Simulation summary

Q: What does r²SCAN+rVV10 give for CuC2N3 (Cmcm, no. 63)?
A: The static ε_r is 5.6.

Task: estimate the r²SCAN+rVV10 result for Th2GeN2Te2 (R-3m, no. 166).
Answer: static ε_r 36.6

Task: estimate the DFT (r2SCAN) result for LuTlLi2O4 (Pmc21, no. 26).
Answer: static ε_r 15.8

Task: estimate the r²SCAN+rVV10 result for Pb2SnBrF5 (Cm).
Answer: static ε_r 41.7

When Ga2O3 (C2/m) is measured, the static permittivity is 10.2 (approximate value).
Task: estimate the DFT (r2SCAN) result for Ga2O3 (P21).
Answer: static ε_r 13.3

Q: What does r²SCAN+rVV10 give for BiCaK (P4/nmm, no. 129)?
A: The static ε_r is 11.9.

Experimentally, HfPbO3 (Pbam) has a static permittivity of 90 (powder).
Q: What does DFT (r2SCAN) give for HfPbO3 (R3m, no. 160)?
A: The static ε_r is 52.9.

Q: What does DFT (r2SCAN) give for MgK3F5 (P4/mmm, no. 123)?
A: The static ε_r is 6.2.